How well do first-principles methods describe A15 Nb3Pb?

### Lattice constant a
| source | value | notes |
|---|---|---|
| PBE | 5.369 Å | calculated |
| vdW-DF2 | 5.497 Å | calculated |
| MS2 | 5.322 Å | calculated |
| LAK | 5.435 Å | calculated |
| r2SCANh | 5.34 Å | calculated |
| PBEsol | 5.303 Å | calculated |
| r2SCAN | 5.351 Å | calculated |
| r2SCAN0 | 5.322 Å | calculated |
| PBE0 | 5.328 Å | calculated |
| rVV10 | 5.413 Å | calculated |
| HSE06 | 5.323 Å | calculated |
| r2SCAN+D4 | 5.342 Å | calculated |
| r2SCAN+rVV10 | 5.335 Å | calculated |
| B3LYP | 5.397 Å | calculated |
| measured | 5.27 Å | diffraction |
| measured | 5.333 Å | diffraction |

### Volume
| source | value | notes |
|---|---|---|
| PBE | 19.37 Å³/atom | calculated |
| PET-OMat-S (machine-learned potential) | 19.51 Å³/atom | calculated |
| PBEsol | 18.64 Å³/atom | calculated |
| HSEsol | 18.5 Å³/atom | calculated |
| vdW-DF2 | 20.77 Å³/atom | calculated |
| HSE06 | 18.9 Å³/atom | calculated |
| RPBE | 19.72 Å³/atom | calculated |
| r2SCAN+D3 | 18.85 Å³/atom | calculated |
| revPBE+D3 | 18.3 Å³/atom | calculated |
| LDA | 18.28 Å³/atom | calculated |
| r2SCAN | 19.16 Å³/atom | calculated |
| PBE0 | 18.91 Å³/atom | calculated |
| rVV10 | 19.76 Å³/atom | calculated |
| AM05 | 18.62 Å³/atom | calculated |
| measured | 18.96 Å³/atom | diffraction |

### Band gap
| source | value | notes |
|---|---|---|
| optPBE-vdW | 0.00 eV | calculated |
| LDA | 0.00 eV | calculated |
| LAK | 0.00 eV | calculated |
| RPBE | 0.00 eV | calculated |
| rev-vdW-DF2 | 0.00 eV | calculated |
| MS2 | 0.00 eV | calculated |
| PBE | 0.00 eV | calculated |
| r2SCAN | 0.00 eV | calculated |
| PBEsol | 0.00 eV | calculated |
| WC | 0.00 eV | calculated |
| HSEsol | 0.00 eV | calculated |
| PW91 | 0.00 eV | calculated |
| HSE06 | 0.00 eV | calculated |
| rVV10 | 0.00 eV | calculated |
| measured | 0 eV | A15, a metal, no gap |

### Formation energy
| source | value | notes |
|---|---|---|
| PET-MAD-S 1.6 (machine-learned potential) | 0.016 eV/atom | calculated |
| PBE0 | -0.039 eV/atom | calculated |
| PBE | 0.116 eV/atom | calculated |
| r2SCANh | -0.024 eV/atom | calculated |
| MACE-MPA-0 (machine-learned potential) | 0.078 eV/atom | calculated |
| HSE06+D3 | -0.064 eV/atom | calculated |
| PET-OMat (a learned potential that was trained on PBE), at its own relaxed structure and not DFT's | 0.106 eV/atom | calculated |
| optB88-vdW | 0.134 eV/atom | calculated |
| RPBE | 0.134 eV/atom | calculated |
| LDA | 0.057 eV/atom | calculated |
| revTPSS | 0.048 eV/atom | calculated |
| HSE06 | -0.01 eV/atom | calculated |
| revPBE+D3 | 0.078 eV/atom | calculated |
| r2SCAN | 0.027 eV/atom | calculated |
| measured | -41.6 kJ/mol, or -0.1078 eV/atom | formation enthalpy, high-temperature direct synthesis calorimetry |

### Superconducting temperature
| source | value | notes |
|---|---|---|
| anisotropic Eliashberg theory in PBEsol | 26.8 K | calculated |
| isotropic Eliashberg theory in PBEsol | 26.2 K | calculated |
| measured | 8 K | A15 |
| measured | 5.6 K | A15 |